Computed values

We ran PET-OMAD-S (machine-learned potential) on PdMg₂ (space group I4/mcm) and found that its volume is 18.7 Å³/atom.

We ran PET-MAD-S 1.6 (machine-learned potential) on Mo₄Ta₃ (space group R3̄m) and found that its volume is 16.6 Å³/atom.

When In4Al5Ga3P6As6 (space group P1) is calculated with r²SCAN, the volume is 23.3 Å³/atom.

We ran r²SCAN on Cr₂MnAg₂S₆ (space group C2/m) and found that its volume is 20.5 Å³/atom.

When AgNi4Sn (space group F-43m) is calculated with GGA-PBEsol, the volume is 12.9 Å³/atom.

We ran r²SCAN on Ca₄Zn₂N₂BiSb (space group Pm) and found that its volume is 22.2 Å³/atom.

We ran rVV10 on Na₂H₆PtO₆ (space group P3̄) and found that its volume is 9.0 Å³/atom. In experiments on it, the volume is 9.33 Å³/atom (diffraction).

When In₄MnMgS₈ (space group R3m) is calculated with PET-OMat-S (machine-learned potential), the volume is 22.9 Å³/atom.

We ran r2SCAN+rVV10 on NbPt2Se3Te3 (space group Cm) and found that its volume is 25.1 Å³/atom.

When CuAg3Cd2Si2S4Te4 (space group C2) is calculated with HSE, the volume is 26.0 Å³/atom.

When Cu8In (space group I4/mmm) is calculated with r2SCAN+D3(BJ), the volume is 12.2 Å³/atom.

When SnTaTi (space group I4/mmm) is calculated with GGA-PBEsol, the volume is 19.0 Å³/atom.

When In₃Rh₂Sc₃ (space group P6̄2m) is calculated with r2SCAN+SOC, the volume is 19.7 Å³/atom.

We ran PET-MAD-S 1.6 (machine-learned potential) on BaSrAg2Sn12 (space group I4/mmm) and found that its volume is 30.0 Å³/atom.

When TcPdO4 (space group P21/c) is calculated with GGA-PBEsol, the volume is 10.8 Å³/atom.

We ran MACE-MPA-0 (machine-learned potential) on Zn₃Ni₁₂Ge (space group Im3̄m) and found that its volume is 11.4 Å³/atom.